Computed values

- L11 PtCu, +1% uniaxial strain parallel to [0001]: DFT (PBE) volume per atom 14.1 A^3/atom
- MnTe, sheet: HSE03 (remark: not the ground state; doubtful: this k-mesh is coarse for a metal) workfunction 4.52 eV
- In3As2Sb (P3m1, #156): DFT (PBEsol) B_0 50 GPa
- Ag6InSn (Pmm2, #25), (100) biaxial strain, ε = +0.5%: r2SCAN meta-GGA electronic DOS in a window of about ±0.2 eV centered on the Fermi energy 0.289 states/eV per atom
- Si2HfMo2N5 (R3m, #160): DFT (PBEsol) ρ 8.888 g/cc, average distance from each atom to its closest neighbor 2.009 Å, unit cell dimension a 2.803 Å, c-axis lattice parameter 40.91 Å, ⟨d⟩ from the Hf site to its 6 NNs 2.320 Å
- In6GaSbAs6 (R3m): DFT (PBEsol) volume per atom 28.3 A^3/atom
- ordered Sn0.5Ge0.25Si0.25 (P3m1, #156), (0001) biaxial strain, ε = -0.75%: PET-OMAD-S (machine-learned potential) E(ε) − E(0) 1.085 meV atom⁻¹, average in-plane stress (σ_xx + σ_yy)/2 (tensile > 0) -0.844 GPa
- pirquitasite (AZTS) (I-4, #82): PET-MAD-S 1.6 (machine-learned potential) volume per atom 23.0 A^3/atom
- KScHf2O6 (Pmm2), on the lattice of KScTi2O6: PBE+U electron effective mass 0.93 m₀
- hexagonal gallium(III) phosphide: CHGNet 0.3.0 (machine-learned potential) VRH shear modulus G 16.12 GPa, Hill-averaged Young's modulus 45.58 GPa, elastic stiffness c11 116.6 GPa, elastic stiffness c12 72.06 GPa, elastic stiffness c13 72.59 GPa, elastic stiffness c33 124.4 GPa; vs experimental value: GaP (F-43m): shear modulus = 55.3 GPa (isotropic average of measured elastic constants), Young's modulus = 140 GPa
- CuAu-ordered GaAlN2 (P-4m2): DFT (PBE) (remark: without LO-TO splitting) highest optical phonon frequency at Γ 673 cm-1
- BeHg3Zn2Te6 (Cm, #8): PET-MAD-S 1.6+D3(BJ) (machine-learned potential) E_form -0.32 eV per atom
- Zr2Nb2MoC5 (R-3m, #166): DFT (PBE) electronic DOS in a window of about ±0.2 eV centered on the Fermi energy 0.335 states/eV per atom
- ordered Sn0.2Ge0.4Si0.4 (Cm, #8), (001) biaxial strain, ε = +0.5%: DFT (PBE) computed smallest valence-to-conduction band gap at the same k-point 0.539 eV
- HfSSe (P3m1, #156), (0001) biaxial strain, ε = -0.5%: PBE+D3(BJ) perpendicular strain ε_⊥ along the (0001) normal 0.192 %
- WMoS2Te2 (Cm, #8), +1.5% (100) biaxial strain, out-of-plane dimension fixed: r2SCAN meta-GGA harmonic mean of the directional hole effective masses 1.185 m₀
- Ni2AuSn (F-43m): revPBE volume per atom 15.6 A^3/atom
- ordered Hf0.5Zr0.5O2 (Pc, #7): DFT (PBEsol) (remark: doubtful) electron effective mass 1.89 m₀
- SnPSe3 (P21/c, #14), uniaxial strain ∥ [100]: -3%, transverse dimensions constant: PET-MAD-S 1.6 (machine-learned potential) E(ε) − E(0) 4.087 meV atom⁻¹, uniaxial tensile stress (negative in compression) -1.671 GPa
- KLaSn2O6 (P4/mmm): HSEsol computed electronic band gap 3.06 eV
- vacancy-ordered double perovskite caesium hexachloroplumbate(IV) (Fm-3m, #225): PBEsol+D3(BJ) B_0 17 GPa
- Pb2SeTe (Pm), -1.5% biaxial strain in the (010) plane: PET-MAD-S 1.6 (machine-learned potential) volume per atom 31.9 A^3/atom
- ScIn2GaO6 (R3, #146), +2% uniaxial strain parallel to [1-100]: SevenNet-l3i5+D3(BJ) (machine-learned potential) E(ε) − E(0) 2.717 meV atom⁻¹, uniaxial tensile stress (negative in compression) 3.676 GPa
- CsGaOSe (Pmm2, #25): r²SCAN+D4 volume per atom 25.2 A^3/atom
- Fe2Pt3Pd3 (P4mm, #99), (001) biaxial strain, ε = +0.8%: EAM (force field) E(ε) − E(0) 1.177 meV atom⁻¹, average in-plane stress (σ_xx + σ_yy)/2 (tensile > 0) 1.677 GPa
- WNbS2Te2 (P3m1), -2% uniaxial strain along [11-20]: rVV10 mean transverse normal strain 0.432 %
- NaBrF2 (R-3m): PBEsol+D3(BJ) volume per atom 17.0 A^3/atom
- RuBiO3 (R-3, #148): PBE+D3(BJ) (remark: without LO-TO splitting) highest optical phonon frequency at Γ 497 cm-1
- MgCd3Zn4O8 (Pm, #6): B3LYP computed electronic band gap 2.21 eV
- Sr2SiN2Cl2 (C2/m, #12): HSE06 hybrid DFT computed electronic band gap 3.86 eV
- BaSrTiSnO6 (F-43m, #216): DFT-LDA unit cell dimension a 7.947 Å, ρ 6.452 g/cc, average distance from each atom to its closest neighbor 2.122 Å, minimum first-shell distance around Ba 2.810 Å, longest center-to-vertex distance in the Ba coordination polyhedron 2.810 Å
- hafnium orthosilicate (F-43m, #216): HSE06 hybrid DFT computed electronic band gap 7.34 eV; vs experimental value: HfSiO4 (amorphous): band gap = 6.0 eV